First-principles data

Calculations on Pd2Se3 (palladium selenide) (space group R-3m, no. 166) with r2SCAN+rVV10 yield a DOS within ~0.2 eV of EF of 0.509 states/eV per atom.
Calculations on Zr4Se5S3 (space group Pm) with optB86b-vdW (remark: doubtful: it includes the strain energy of another functional's geometry) yield an enthalpy of formation of -1.50 eV atom⁻¹.
With MACE-MPA-0 (machine-learned potential), we obtain for calcium thioaluminate (CaAl2S4) (space group I422, no. 97) a mean atomic volume of 22.2 Å^3/atom.
Calculations on intermetallic TiAg5 (space group Cmmm, no. 65) with SevenNet-l3i5 (machine-learned potential) yield a compression modulus of 100 GPa.
With optPBE-vdW, we obtain for Fe6AlGe (iron aluminum germanide) (space group P-6m2, no. 187) (spins ferromagnetic) a DOS within ~0.2 eV of EF of 0.635 states/eV per atom, a near-EF spin polarization of -32.82 % and a highest spin moment of any atom of 2.164 μ_B.
Calculations on intermetallic Co6Fe3Al2In (space group Immm, no. 71) (-2.25% uniaxial strain along [100], other dimensions held) with DFT-PBEsol yield a theoretical band gap of 0.00 eV.
With HSE06+D3(BJ), we obtain for C2N2Te3 (space group Pnma, no. 62) a lowest optical-branch frequency at the BZ center (negative for an imaginary mode) of 25.85 cm⁻¹.
Calculations on intermetallic NbV5 (space group Cmmm, no. 65) (-1.5% biaxial strain in the (001) plane, other dimensions held) with DFT-HSE06 yield a theoretical band gap of 0.00 eV.
With DFT-r2SCAN, we obtain for Cd3Be2Te5 (cadmium beryllium telluride) (space group R3m, no. 160) a density of 5.481 g cm⁻³, an average nearest-neighbor distance of 2.626 Å, a lattice constant a of 4.366 Å, a lattice parameter c of 54.69 Å and a ⟨d⟩ from the Be site to its 4 NNs of 2.574 Å.
With optB88-vdW, we obtain for ordered Cd0.25Hg0.5Zn0.25S (space group Ama2, no. 40) (remark: doubtful: it includes the strain energy of another functional's geometry) a relative energy E_rel (reference: I-42m ordering) of 13.26 meV per atom.
With DFT-PBEsol, we obtain for Pd2NiSi4 (palladium nickel silicide) (space group R-3m, no. 166) a lowest optical-branch frequency at the BZ center (negative for an imaginary mode) of 64.02 cm⁻¹.
Calculations on C4H6N6O3 (space group C2/c) with rVV10 yield a mean atomic volume of 9.5 Å^3/atom. When C4H6N6O3 (C2/c) is measured, the volume is 9.76 Å³/atom (100 K, diffraction).